DFT results

Calculations on HfTiLi [P4/nmm] with hybrid DFT (HSE06) yield a bulk modulus of 44 GPa.

Calculations on SnHgSe [P3m1] with HISS yield a bulk modulus of 22 GPa.

Calculations on VNbZr2N4 [Pmm2] with DFT-PBEsol yield a bulk modulus of 288 GPa.

With SevenNet-l3i5 (machine-learned potential), we obtain for ZrMo3CN3 [P3m1] a bulk modulus of 356 GPa.

With PET-OMAD-S (machine-learned potential), we obtain for rock-salt LaSe [Fm-3m] a bulk modulus of 86 GPa. As measured, LaSe (Fm-3m) has a bulk modulus of 74 GPa (powder, synchrotron X-ray diffraction in a diamond anvil cell).

With DFT-PBEsol, we obtain for AgInSe2O8 [C2/m] a bulk modulus of 37 GPa.

Calculations on Cr3Si-type PtTa3 with PET-MAD-S 1.6 (machine-learned potential) yield a bulk modulus of 182 GPa.

With PET-OMAD-S (machine-learned potential), we obtain for AlCu2Pt [P4/mmm] a bulk modulus of 173 GPa.

With MACE-MPA-0+D3(BJ) (machine-learned potential), we obtain for InLi5O4 [C2/m] a bulk modulus of 87 GPa.

Calculations on Rb2CaCd2O4 [C2/m] with DFT-PBEsol yield a bulk modulus of 49 GPa.

Calculations on In2BeSiN4 [I-42m] with PET-OMAD-S (machine-learned potential) yield a bulk modulus of 165 GPa.

Calculations on ScTiAg [P4/nmm] with DFT-PBEsol yield a bulk modulus of 95 GPa.

Calculations on AlAg2Ba2 [Immm] with hybrid DFT (HSE06) yield a bulk modulus of 25 GPa.

Calculations on LaSbO4 [C2/c] with PET-OMat-S+D3(BJ) (machine-learned potential) (remark: doubtful) yield a bulk modulus of 115 GPa.

Calculations on TaAs2 [P4/nmm] with PET-OMAD-S (machine-learned potential) yield a bulk modulus of 145 GPa.

Calculations on GaSiSb [P-3m1] with SevenNet-l3i5 (machine-learned potential) yield a bulk modulus of 51 GPa.